When Cr3Si-type Nb$_{3}$Al is calculated with rVV10, the calculated E$_{g}$ is 0.00 eV. Measurements on it find a band gap of 0 eV (a metal, no gap).

When the (100) face of Fe$_{2}$Co (Fmmm) (film 5.6 angstroms in thickness) is calculated with LDA, the calculated E$_{g}$ is 0.00 eV.

When ordered Ga$_{0.75}$Al$_{0.25}$P (Cm) is calculated with HSE06@PBE, the calculated E$_{g}$ is 2.28 eV.

We ran mBJ on ilmenite NaBiO$_{3}$ (R-3) and found that its calculated E$_{g}$ is 2.58 eV. Experimentally, NaBiO3 (R-3) has a band gap of 2.6 eV.

When the (0001) surface of TaCo3 (R-3m) (4.1 Å film) is calculated with PBEsol, the calculated E$_{g}$ is 0.00 eV.

When CdZn$_{2}$Se$_{3}$ (P3m1) is calculated with HSE06@PBE, the calculated E$_{g}$ is 1.55 eV.

When the (010) surface of SnGeO4 (P21/c) (9.3 Å film) is calculated with revPBE, the calculated E$_{g}$ is 1.12 eV.

We ran PBEsol on a (100) thin film of AgIn (~7 Å thick, indexed on the ordered crystal's axes, outermost In replaced by Bi) and found that its calculated E$_{g}$ is 0.00 eV.

When ZnSiN$_{2}$ (R3m) is calculated with HSE06@PBE, the calculated E$_{g}$ is 2.06 eV.

We ran r²SCAN on the (110) face of zinc blende GaP (film 3.9 angstroms in thickness) and found that its calculated E$_{g}$ is 2.22 eV. In the lab, bulk GaP (F-43m) shows a band gap of 2.26 eV (approximate).

When the (100) face of Ti$_{4}$CN (I-4m2) (film 4.2 angstroms in thickness) is calculated with LDA, the calculated E$_{g}$ is 0.00 eV.

When NiSb$_{2}$Te$_{4}$ (R-3m) is calculated with vdW-DF-C09, the calculated E$_{g}$ is 0.00 eV.

We ran PBEsol on the (001) face of EuS (Fm-3m) (film 11.4 angstroms in thickness) and found that its calculated E$_{g}$ is 0.00 eV. As measured, bulk EuS (Fm-3m) has a band gap of 1.65 eV (bulk).

When the (110) face of rock salt SnSe (film 10.5 angstroms in thickness) is calculated with HSE03, the calculated E$_{g}$ is 0.00 eV. Measurements on bulk SnSe (orthorhombic GeS type, Pnma) find a band gap of 0.9 eV.

We ran r2SCAN+rVV10 on GePBr (C2) (remark: doubtful: the gap is so narrow that the bands may be crossed or inverted) and found that its calculated E$_{g}$ is 0.11 eV.

When the (001) surface of YNbO4 (P2/c) (7.9 Å film) is calculated with PBEsol, the calculated E$_{g}$ is 3.56 eV. Experiment gives bulk YNbO4 (monoclinic fergusonite, C2/c) a band gap of 4.55 eV (powder, UV-vis diffuse reflectance).

When TlVO$_{3}$ (R-3) is calculated with PBEsol, the calculated E$_{g}$ is 1.30 eV.

We ran HSEsol on the (111) face of cuprite (Cu$_{2}$O) (film 9.8 angstroms in thickness) and found that its calculated E$_{g}$ is 1.92 eV. As measured, bulk Cu2O (cuprite, Pn-3m) has a band gap of 2.17 eV.

We ran PBEsol on the (11-20) face of Y$_{2}$PtPdBi$_{2}$ (R3m) (film 4.7 angstroms in thickness) (remark: doubtful: the gap is so narrow that the bands may be crossed or inverted) and found that its calculated E$_{g}$ is 0.12 eV.

We ran revPBE on the (110) face of NiSi$_{2}$ (Fm-3m) (film 9.6 angstroms in thickness) and found that its calculated E$_{g}$ is 0.00 eV.

When NbBi (I4$_{1}$md) is calculated with AM05, the calculated E$_{g}$ is 0.00 eV.

We ran HSE06@PBE on a 2D sheet of Bi$_{2}$Te$_{3}$ (R-3m) (number of layers: 2) and found that its calculated E$_{g}$ is 0.85 eV. As measured, Bi2Te3 (R-3m) has a band gap of 0.5 eV (film, 1 layer, In situ ARPES).

When a (001) thin film of ZnF$_{2}$ (roughly 8 Å in thickness, outermost Zn sites occupied by Hg) is calculated with PBEsol, the calculated E$_{g}$ is 2.10 eV.

We ran vdW-DF-C09 on MgPb$_{3}$O$_{4}$ (I4mm) (remark: doubtful: it relaxed to a cell whose proportions differ from the given one's by over 8%) and found that its calculated E$_{g}$ is 1.81 eV.

When SnS (Pnma) is calculated with HSE06@PBE, the calculated E$_{g}$ is 1.05 eV. In the lab, it shows a band gap of 1.06 eV (single crystal, 300 K, indirect, XPS and IPES).

When Sn2TiSiO8 (Immm) is calculated with HSE06, the calculated E$_{g}$ is 3.48 eV.

We ran PBEsol on the (100) face of CdHgZnTe$_{3}$ (Imm2) (film 6.7 angstroms in thickness) and found that its calculated E$_{g}$ is 1.19 eV.

When SnSi$_{2}$CGe$_{2}$ (Imm2) is calculated with PBEsol, the calculated E$_{g}$ is 0.00 eV.

We ran r2SCAN+rVV10 on the (010) face of HfZrTiN$_{3}$ (Imm2) (film 4.5 angstroms in thickness) and found that its calculated E$_{g}$ is 0.00 eV.

We ran r2SCAN+D3(BJ) on zinc blende ZnO and found that its calculated E$_{g}$ is 1.13 eV. In experiments on it, the band gap is 3.27 eV (zinc blende).

We ran PW91 on the (001) face of Ni (Fm-3m) (film 6.9 angstroms in thickness) and found that its calculated E$_{g}$ is 0.00 eV. Experimentally, bulk Ni (Fm-3m) has a band gap of 0 eV (a metal, no gap).

When the (010) surface of GeCSi6 (Cm) (5.5 Å film) is calculated with LDA (remark: doubtful: the cells may differ in a second way, such as a distortion that only some of them made, so their differences needn't come from the stated change), the calculated E$_{g}$ is 0.00 eV.